formula & space group & case & method & remark & volume [Å³/atom] & measured \\
\hline
NaCl-type BaTe & - & pressure: 2 GPa & DFT-r2SCAN & - & 41.6 & BaTe (Fm-3m) at ambient pressure: volume 42.62 Å³/atom (diffraction) \\
Ag$_2$Au$_3$ & C2/m, no. 12 & +2.4% (001) biaxial strain & DFT-PBEsol & - & 17.1 & - \\
RhNiSb & P4/nmm & - & PET-OMat-S (machine-learned potential) & - & 15.6 & - \\
InZn$_2$AgO$_4$ & I$\bar{4}$2m, no. 121 & - & SevenNet-0 (machine-learned potential) & - & 14.5 & - \\
AlLa$_2$CaO & P4/mmm, no. 123 & - & SCAN+rVV10 & - & 24.3 & - \\
Se$_5$S$_3$ & P1, no. 1 & - & PBEsol+D3(BJ) & doubtful: it relaxed to a cell whose proportions differ from the given one's by over 8% & 23.7 & - \\
GaAl3N4 & R3m & - & DFT-r2SCAN & - & 10.7 & - \\
Pt2Fe7 & P-31m & - & DFT-PBEsol & doubtful: the cells may be in different spin or electronic states, so their differences needn't come from the stated change & 12.5 & - \\
Hf$_2$ZrS$_2$Se$_4$ & P3m1, no. 156 & - & HSE06+D3(BJ) & - & 22.9 & - \\
Sn$_2$GeSi$_5$ & P3m1, no. 156 & +0.8% (0001) biaxial strain & TPSS & - & 24.6 & - \\
ZnHg$_2$CdTe$_4$ & P$\bar{4}$m2, no. 115 & -1% (110) biaxial strain & DFT-PBEsol & - & 32.5 & - \\
YSc2In3Te6 & C2/m & - & DFT-PBEsol & - & 30.0 & - \\
ZrCuSiAs-type ZnLaAsO & - & - & DFT (LDA) & - & 18.0 & - \\
CsGeSb & P3m1, no. 156 & - & BEEF-vdW & - & 38.5 & - \\
Cu$_2$Pd & C2/m, no. 12 & pressure: 2 GPa & EAM (force field) & - & 12.8 & - \\
Ar & Pm$\bar{3}$n, no. 223 & pressure: 6 GPa & r2SCAN+D3(BJ) & - & 24.9 & - \\
Ta$_2$O$_5$ & Pmmn, no. 59 & pressure: 10 GPa & PET-OMat-S (machine-learned potential) & - & 13.5 & Ta2O5 (Pmmm) at ambient pressure: volume 12.73 Å³/atom (diffraction) \\
Ag$_2$AuPdSc$_2$ & Amm2, no. 38 & - & HSEsol & - & 17.6 & - \\
HgMgSe2 & Pmc21 & +1.2% biaxial strain in the (001) plane & DFT-PBEsol & - & 27.8 & - \\
GaNb$_{10}$Ge & C2/m, no. 12 & - & vdW-DF2 & - & 18.7 & - \\
Au$_5$V & P4/mmm, no. 123 & - & DFT-r2SCAN & not the ground state; doubtful & 16.8 & - \\
SrO & P6$_3$mc, no. 186 & - & DFT-r2SCAN & - & 21.7 & SrO (Fm-3m): volume 17.01 Å³/atom (diffraction) \\
CdBaCO$_3$F$_2$ & P6$_3$/m, no. 176 & - & DFT-PBEsol & - & 13.2 & - \\
Zn$_2$WTi$_3$ & P4/mmm, no. 123 & - & r2SCAN+D3(BJ)-ATM & - & 15.4 & - \\
NbNaO$_3$ & P4mm, no. 99 & - & DFT-PBEsol & - & 12.3 & NbNaO3 (Pbcm): volume 11.88 Å³/atom (diffraction) \\
Si$_3$GeSn$_2$ & I$\bar{4}$m2, no. 119 & +2% (001) biaxial strain & DFT-r2SCAN & - & 25.8 & - \\
Nb$_7$Ta$_2$ & C2/m, no. 12 & +2% (100) biaxial strain & DFT-PBEsol & - & 17.7 & - \\
GaPO$_2$S$_2$ & P1, no. 1 & - & DFT-HSE06 & - & 19.6 & - \\
Zn$_2$MgSeTe$_2$ & P3m1, no. 156 & ε_[0001] = +1.2%, uniaxial & DFT-r2SCAN & - & 28.2 & - \\
ZnFe$_6$Ge & P4/mmm, no. 123 & - & PET-OMat-S (machine-learned potential) & - & 12.1 & - \\
MoVF$_6$ & R$\bar{3}$, no. 148 & ε_[11$\bar{2}$0] = +2.25%, uniaxial & LDA+U & - & 12.1 & - \\
InTlRb$_2$O$_4$ & P2/m, no. 10 & - & DFT-r2SCAN & - & 16.2 & - \\